Calculated properties

Compound	Symmetry	experiment	Theory	Result
rhombohedral Li$_4$Mg$_3$Hg$_2$	R3	-	r²SCAN	formation energy -0.21 eV per atom
orthorhombic TiRhAs	Pnma	volume = 14.88 Å³/atom (diffraction)	PBE	volume 15.2 Å³ per atom
monoclinic BaCuFeO$_3$	C2/c	-	r²SCAN	density 5.63 g/cm³; cohesive energy 4.98 eV/atom
ZrOsSb	F-43m	-	r²SCAN	calculated band gap 0.00 eV
L12 Cu$_3$Al	-	-	r²SCAN	magnetic moment 0.00 μB per atom
tetragonal LaMgAlO$_4$	I4mm	-	r²SCAN	magnetic moment 0.00 μB per atom
cubic RbNiF$_3$	Pm-3m	-	r2SCAN+U	calculated band gap 5.01 eV
Mn2TaAs2F3	Cm	-	r2SCAN+rVV10	calculated band gap 0.13 eV
monoclinic TlSbP$_2$Se$_6$	P2$_1$	band gap = 1.68 eV (powder, diffuse reflectance)	DD-r2SCANH with spin-orbit coupling	calculated band gap 2.12 eV
hexagonal SrCuSi	P-6m2	-	r²SCAN	volume 22.6 Å³ per atom
trigonal Ba$_9$Dy$_4$Ga$_2$O$_{18}$	P-3c1	-	HSE06	formation energy -2.85 eV per atom
tetragonal Fe$_5$Ru$_4$Ge$_3$	I4/mmm	-	r²SCAN	formation energy -0.17 eV per atom